Formula, Symmetry, System, Functional, Remark, Calculated smallest direct gap [eV], measured
rhombohedral GeBi2Se2Te2, No. 160, "nanosheet, layer count 2", DFT-LDA, doubtful: the gap is so narrow that the bands may be crossed or inverted, 0.096, -
low quartz (silicon dioxide), -, "(0001) surface plane, 9.1 Å thick layer", HSE06@PBE, -, 5.682, "bulk SiO2 (P42/mnm): optical gap = 8.75 eV (single crystal, 290 K, optical absorption threshold)"
Ga3AlS6, Cm, "(010) surface, 7.3 Å film", HSE06 hybrid DFT, "doubtful: the cells may differ in a second way, such as a distortion that only some of them made, so their differences needn't come from the stated change", 2.559, -
W2MoS5Se, Cm, "sheet, 2 layers", HSE06@PBE, -, 1.791, -
MgSn3O4, I4mm, "sheet, 2 layers", r²SCAN+D3(BJ), -, 2.255, -
tetragonal potassium bismuth disulfide (KBiS2), No. 123, "(110) surface plane, 17.8 Å thick layer", HSE03, "doubtful: the step to a band edge, which was taken from another method's bands, may not hold here", 0.413, "bulk KBiS2 (alloy, Fm-3m): band gap = 1.23 eV (diffuse reflectance)"
t-zirconium oxide, -, "(100) surface plane, 7.2 Å thick layer", GLLB-SC, -, 6.495, "ZrO2 (tetragonal, P42/nmc): smallest direct gap = 5.87 eV (film, nanostructure, 5 nm layers in Al2O3 nanolaminate, Al2O3 absorption subtracted, optical transmission and reflection)"
rhombohedral ordered Ga0.4Al0.6As0.8Sb0.2, No. 160, "(11-20) surface plane, 8.1 Å thick layer", r2SCAN meta-GGA, -, 1.538, -
NaGaSe2, I4/mcm, "(101) surface, 9.9 Å film", PBE0@PBE, -, 3.601, -
2H-gallium(III) phosphide, -, "(11-20) surface plane, 3.8 Å thick layer", GGA-PBEsol, -, 1.946, "GaP (P63mc): band gap = 2.19 eV (nanostructure, film, 10 K, photoluminescence excitation)"
chalcopyrite copper aluminum sulfide, -, "(110) surface plane, 5.7 Å thick layer", GGA-PBE, -, 1.356, "bulk CuAlS2 (chalcopyrite, I-42d): band gap = 3.49 eV"
stannic oxide (SnO2), -, "(001)-oriented slab, thickness: approx. 8 Å", GGA-PBE, -, 0.485, -
tetragonal PbYPS, No. 123, "(110) surface plane, 5.8 Å thick layer", rev-vdW-DF2, -, 0.555, -
cubic zinc(II) oxide (ZnO), No. 216, "(110) surface plane, 8.1 Å thick layer", GGA-PBEsol, -, 1.205, "bulk ZnO (zinc blende, F-43m): band gap = 3.27 eV"
rhombohedral ordered Mg2Si0.5Ge0.5, No. 166, -, MS2, -, 1.091, -
trigonal ordered In0.5Ga0.5S, No. 164, -, optB88-vdW, -, 0.916, -
antifluorite dipotassium sulfide, -, "(111) surface plane, 4.3 Å thick layer", HSEsol, -, 2.868, -
bridgmanite (MgSiO3), Pnma, "(100) surface, 9.9 Å film", GGA-PBEsol, -, 3.589, "bulk MgSiO3 (enstatite, Pbca): band gap = 8.8 eV (300 K, normal-incidence specular reflectance)"
monoclinic PtSnS2Se2, No. 10, "nanosheet, layer count 2", DFT-LDA, -, 0.904, -
hexagonal ordered Sn0.5Si0.5C, No. 186, "(11-20) surface plane, 8.4 Å thick layer", PBE0@PBE, -, 1.480, -
rhombohedral ordered Ga0.6Al0.4P0.8As0.2, No. 160, "(11-20) surface plane, 5.9 Å thick layer", GGA-PBE, -, 0.537, -
orthorhombic ZnNiAs2Te2, No. 31, "(100) surface plane, 4.3 Å thick layer", r2SCAN meta-GGA, -, 0.800, -
GaAl3PAs3, Cm, -, PBEsol+D3(BJ), -, 1.437, -
tetragonal tin lead sulfide (SnPbS2), No. 123, "(110) surface plane, 11.8 Å thick layer", HSE06 hybrid DFT, -, 1.538, -